Calculations on tetragonal GaCu2BS4 in I-4 with r²SCAN+rVV10 yield a shear modulus of 50 GPa and a Young's modulus of 130 GPa.
With r2SCAN, we obtain for rhombohedral ZrHf3C2 in R-3m a shear modulus of 78 GPa and a Young's modulus of 198 GPa.
Calculations on cubic barium nickel tungstate in Fm-3m with r²SCAN+U yield a shear modulus of 77 GPa and a Young's modulus of 196 GPa.
With r2SCAN, we obtain for Mn2CoIn in Imm2 a shear modulus of 60 GPa and a Young's modulus of 150 GPa.
Calculations on tetragonal CuHfSi2 in P4/nmm with r2SCAN yield a shear modulus of 94 GPa and a Young's modulus of 231 GPa.
With r2SCAN, we obtain for tetragonal barium manganese arsenide in I4/mmm a shear modulus of 30 GPa and a Young's modulus of 74 GPa.
Calculations on tetragonal CaSrS2 in P4/mmm with r2SCAN yield a shear modulus of 38 GPa and a Young's modulus of 94 GPa.
Calculations on tetragonal BaLi2SiTe4 in I-42m with r2SCAN yield a shear modulus of 15 GPa and a Young's modulus of 38 GPa.
Calculations on orthorhombic Bi2Ca3O in Pbam with r²SCAN+rVV10 yield a shear modulus of 18 GPa and a Young's modulus of 48 GPa.
Experimentally, CdSe (P63mc) has a shear modulus of 15.29 GPa (polycrystal, 295 K, from pulse-echo speeds of sound) and a Young's modulus of 50 GPa. Calculations on cadmoselite (cadmium selenide) with r²SCAN+rVV10 yield a shear modulus of 14 GPa and a Young's modulus of 39 GPa.
With r²SCAN+rVV10, we obtain for orthorhombic HgSO4·H2O in Pna21 a shear modulus of 18 GPa and a Young's modulus of 49 GPa.
With r2SCAN, we obtain for orthorhombic calcium pyrotantalate in Cmcm a shear modulus of 75 GPa and a Young's modulus of 193 GPa.
With r2SCAN, we obtain for orthorhombic Ti5GeSi2 in Cmcm a shear modulus of 99 GPa and a Young's modulus of 241 GPa.
With r²SCAN+rVV10, we obtain for Ge3Se2S in P3m1 a shear modulus of 27 GPa and a Young's modulus of 66 GPa.
With r2SCAN, we obtain for Mg5Pd in P-62m a shear modulus of 22 GPa and a Young's modulus of 59 GPa.
With r2SCAN, we obtain for triclinic V5Ti in P-1 a shear modulus of 56 GPa and a Young's modulus of 149 GPa.